Simulation summary

* HgMg4SSe4 [#160]: HSE06 (remark: without LO-TO splitting) ω_max(Γ) 367 1/cm
* Mg2Cd2Se3S [#25]: PBEsol (remark: doubtful) low-frequency dielectric constant 29.2
* HfPtPdAg [I-4m2]: HSE06 ΘD (elastic) 297.9 K
* InAl2P3 [I-4m2], at 6 GPa: PBEsol (remark: without LO-TO splitting) ω_max(Γ) 463 1/cm
* Fe5Rh [#12]: PBEsol formation energy per atom 0.02 eV atom⁻¹
* MgCdPbZnSe4 [#82]: B1WC energy of mixing ΔE_mix (reference states: Mg2PbZnSe4 and Cd2PbZnSe4, both in space group I-42m) 0.502 meV/atom
* Ga4GeSb2Te [#121]: PBEsol average volume per atom 27.4 Å3/atom
* PbCdSe2 [R3m]: MACE-MPA-0 (machine-learned potential) (remark: without LO-TO splitting) ω_max(Γ) 173 1/cm
* Cd4SSe2Te [P2/m]: r²SCAN lowest optical phonon frequency at Γ (imaginary shown as negative) -56.57 1/cm
* Au2InAlS2Se2 [#5], -2% equibiaxial strain in (010): r²SCAN (remark: doubtful: two programs disagree under PBEsol) lattice constant b 12.00 Å, length of lattice vector c 5.572 Å, shortest Au nearest-neighbour distance 2.301 Å, distance from Au to its farthest first-shell neighbor 2.415 Å, strain perpendicular to the (010) plane 2.347 %
* La5Si [Cmmm]: TM electronic DOS in a window of about ±0.2 eV centered on the Fermi energy 1.312 states/eV per atom
* V4NiPd [#65], +3% (001) biaxial strain, out-of-plane dimension fixed: SevenNet-l3i5 (machine-learned potential) lowest optical phonon frequency at Γ (imaginary shown as negative) -54.51 1/cm
* Cu2SiSe3 [#44]: HSEsol (remark: without LO-TO splitting) ω_max(Γ) 459 1/cm
* Si3C [C2/m]: PET-MAD-S 1.6 (machine-learned potential) (remark: without LO-TO splitting) ω_max(Γ) 699 1/cm
* InAl3P2Sb2 [P-4m2]: PBEsol polycrystalline transverse sound velocity 2.850 km s⁻¹, ΘD (elastic) 320.0 K
* SrCa2As2 [P-3m1]: EV93 conduction-band effective mass 0.73 m0
* Ca4Ag3AuP4 [#44]: HSE06 formation energy per atom -0.84 eV atom⁻¹
* Zr2AgIn [#25]: TM electronic DOS in a window of about ±0.2 eV centered on the Fermi energy 0.816 states/eV per atom, mean Fermi velocity ⟨vF⟩ 2.828 10⁵ m/s
* Zr2InAs [R3m]: HSEsol lowest optical phonon frequency at Γ (imaginary shown as negative) 83.52 1/cm
* Cu3Zn [P4/mmm]: r²SCAN in-plane ρ0 × λ (⊥ c) 6.929 10⁻¹⁶ Ω m², (ρλ)_c 7.675 10⁻¹⁶ Ω m²
* MgCdZn5O7 [#160]: r2SCAN+D3(BJ) average volume per atom 12.2 Å3/atom
* ordered Sr0.5Ca0.5Te [#123]: PBEsol theoretical Eg^dir 1.467 eV
* Mn2FeIn [#216], with the lattice vectors of Mn2FeAl: PBEsol+DMFT largest long-lived d-shell local moment in the paramagnetic state 3.149 μB, largest instantaneous d-shell magnetic moment 3.405 μB
* AgAlSe2 [#156]: DD-RSH-CAM theoretical Eg 1.91 eV [experimental value: AgAlSe2 (I-42d): band gap = 2.55 eV]
* LiCaScF6 [#143]: HSE06 theoretical Eg 8.87 eV
* CoAsS4 [#12]: r2SCAN+rVV10 (remark: without LO-TO splitting) ω_max(Γ) 393 1/cm
* Ta2WRu [#225]: OFR2 (remark: doubtful) electronic DOS in a window of about ±0.2 eV centered on the Fermi energy 0.442 states/eV per atom, mean Fermi velocity ⟨vF⟩ 3.065 10⁵ m/s
* rock-salt SrO, [110] axis strained uniaxially by -0.5%: HSE06 theoretical Eg^dir 4.877 eV [experimental value: unstrained SrO (NaCl type, Fm-3m): smallest direct gap = 5.79 eV (single crystal, 2 K, direct gap at X point)]
* wurtzite ZnTe: PBEsol lowest optical phonon frequency at Γ (imaginary shown as negative) 39.59 1/cm, mean phonon thermal conductivity κph at a temperature of 300 K 17.48 W/(m K), in-plane (⊥ c) lattice thermal conductivity at 300 K 17.22 W/(m K), c-axis κ_lat at 300 K 18.01 W/(m K), lattice thermal conductivity (κxx + κyy + κzz)/3 at 300 K with one isotope per element 18.12 W/(m K) [experimental value: ZnTe (F-43m): thermal conductivity = 18 W/(m K) (300 K), thermal conductivity = 13.21 W/(m K) (295 K, photopyroelectric diffusivity and effusivity); ZnTe (cubic, F-43m): thermal conductivity = 0.18 W/(cm K) (300 K)]
* CdCo2P2 [#139], -0.75% equibiaxial strain in (100): WC electronic DOS in a window of about ±0.2 eV centered on the Fermi energy 0.617 states/eV per atom
* CdGaAlSSe3 [#1], +1% equibiaxial strain in (001): HSE12 theoretical Eg^dir 3.233 eV, E_strained − E_unstrained 0.695 meV/atom, average in-plane normal stress (+ tensile, − compressive) 0.430 GPa
* CsRb2K3TeS2Se3 [#1]: PET-MAD-S 1.6 (machine-learned potential) Voigt–Reuss–Hill shear modulus 8.25 GPa, Young's modulus (Voigt–Reuss–Hill average) 21.01 GPa, maximum zone-centre vibrational frequency of the computational cell 370.2 1/cm, energy of mixing ΔE_mix (reference states: Rb3K3TeS2Se3 and Cs3K3TeS2Se3, both in space group R3) 1.940 meV/atom, isotropic Poisson ratio (VRH) 0.273, polycrystalline longitudinal sound velocity 2.923 km s⁻¹